Computed values

Fe5Pb (P4/mmm), spins ferromagnetic by WC -> near-Fermi-level density of states (DOS, window half-width ≈ 0.4 eV) 0.914 states/eV per atom, spin polarization near E_F -18.40 %, largest single-site spin moment (m_max) 2.542 μB
fcc Ar (Fm-3m) by HSE06+D3 -> mean atomic volume 43.0 Å³/atom
Mo2Ti2S3Te5 (P3m1) by r2SCAN+rVV10 -> theoretical density 6.049 g/cm3, mean NN distance 2.592 Å, lattice constant a 3.475 Å, cell length c 26.83 Å
cubic YGaF₆ (Fm3̄m) by revPBE0 -> mean atomic volume 17.1 Å³/atom
monoclinic ordered Pb₃Cd₂Se₂Te₀.₅S₂.₅ (Pm), -3% uniaxial deformation along [100] by SevenNet-0 (machine-learned potential) -> mean atomic volume 26.8 Å³/atom
tetragonal BaAlInPo₄ (P422) by r2SCAN meta-GGA -> conduction-band effective mass 0.17 m₀
trigonal Ta₃Cr₂Mo₄ (P3̄m1), +2.25% uniaxial deformation along [11̄00] by GGA-PBEsol -> mean atomic volume 15.3 Å³/atom
monoclinic C₇H₆N₂ (P2₁), under 1 GPa by SCAN+rVV10 (remark: doubtful) -> hole effective mass (harmonic mean over directions) 5.170 m₀
PbSiAs2 (I-42d) by vdW-DF-cx -> ΔH_f 0.04 eV atom⁻¹
monoclinic ordered La₂Os₂Al₀.₅Ga₀.₅ (C2) by GGA-PBEsol -> mean first-shell distance at the Os site 2.843 Å
tetragonal GeSn₂Zn₃O₆ (P4mm) by r2SCAN+rVV10 -> computed minimum direct energy gap 2.188 eV
rhombohedral lanthanum oxyfluoride by rVV10 -> mean atomic volume 16.3 Å³/atom [experimental value: volume = 15.96 Å³/atom (diffraction)]
tetragonal Eu₂Zn₇Al (P4̄m2), +2% uniaxial deformation along [110] by AM05+U (remark: doubtful) -> near-Fermi-level density of states (DOS, window half-width ≈ 0.2 eV) 0.544 states/eV per atom
hexagonal ordered Mn₂Ga₀.₅Al₀.₅N (P6̄m2), fixed Ti₄GaAlN₂ cell by GGA-PBEsol -> near-Fermi-level density of states (DOS, window half-width ≈ 0.2 eV) 0.816 states/eV per atom, spin polarization near E_F -26.30 %, largest single-site spin moment (m_max) 2.263 μB
tetragonal Cu₄O₃ (I4₁/amd) by PBEsol+DMFT -> largest screened d-shell local moment in the paramagnetic phase 0.841 μB, largest equal-time local magnetic moment of any d shell 0.945 μB
cyclododecasulfur (sulfur) by rev-vdW-DF2 -> mean atomic volume 25.3 Å³/atom [experimental value: volume = 26.05 Å³/atom (diffraction)]
trigonal Nb₃WAl₂C₂ (P3m1) by PET-OMat-S (machine-learned potential) -> ΔH_f -0.41 eV atom⁻¹
monoclinic NbW₂S₃Te₃ (Cm), ε_biax = +2.4% in the (100) plane by HSE06+D3(BJ) -> near-Fermi-level density of states (DOS, window half-width ≈ 0.2 eV) 0.259 states/eV per atom
tetragonal PtCuAl₆ (P4/mmm), under 6 GPa by EAM (force field) -> mean atomic volume 14.5 Å³/atom
monoclinic Hf₂TiSiO₈ (P2/m) by GGA-PBEsol -> hole effective mass (harmonic mean over directions) 1.847 m₀
V2CuSi (Ama2) by r2SCAN meta-GGA -> ΔH_f -0.15 eV atom⁻¹
triclinic C₁₂H₄I₄Se₂S₄ (P1̄), under 4 GPa by r2SCAN+rVV10 -> longest S bond length in the first coordination shell 1.713 Å, dilatation ΔV/V -13.55 %
TlSe-type In₀.₅Ga₀.₅Se, ε_biax = +1.2% in the (001) plane by r2SCAN meta-GGA -> lattice constant a 8.218 Å, cell length c 6.302 Å, theoretical density 5.345 g/cm3, mean NN distance 2.613 Å, minimum first-shell distance around Ga 2.433 Å, longest Ga bond length in the first coordination shell 2.433 Å [experimental value: unstrained In0.5Ga0.5Se (I4/mcm): a = 8.051, c = 6.317 Å (X-ray diffraction)]
tetragonal Ti₄CoAg₃ (P4/mmm) by HSE12 -> mean atomic volume 16.5 Å³/atom
In2AlBP4 (Amm2) by TPSS -> computed band-gap energy 0.33 eV
orthorhombic Y₃Si₅N₉O (Pbcm) by HSE06 hybrid DFT -> computed band-gap energy 3.84 eV [experimental value: band gap = 4.0 eV (powder)]
trigonal HfSiC₂ (P3m1) by revTPSS -> hole effective mass (harmonic mean over directions) 0.633 m₀
trigonal CoNi₂In₃ (P3̄m1) by r2SCAN meta-GGA -> near-Fermi-level density of states (DOS, window half-width ≈ 0.2 eV) 0.386 states/eV per atom, spin polarization near E_F -24.17 %, Voigt–Reuss–Hill shear modulus 49.78 GPa, Young's modulus (Voigt–Reuss–Hill average) 132.0 GPa, elastic stiffness constant C11 208.7 GPa, elastic stiffness constant C12 93.58 GPa
tetragonal V₃PdCu (I4mm), ε_biax = +3% in the (001) plane by PET-OMat-S (machine-learned potential) -> mean atomic volume 13.8 Å³/atom
cubic LiLuNiSn (F4̄3m) by PET-OMat-S (machine-learned potential) -> ΔH_f -0.58 eV atom⁻¹
orthorhombic TaFe₂B₄ (Immm) by GGA-PBEsol -> net magnetic moment μ 0.26 μ_B/atom
orthorhombic In₃Se (Imm2) by DFT-LDA -> near-Fermi-level density of states (DOS, window half-width ≈ 0.2 eV) 0.331 states/eV per atom, average electron speed at the Fermi level 8.700 10⁵ m/s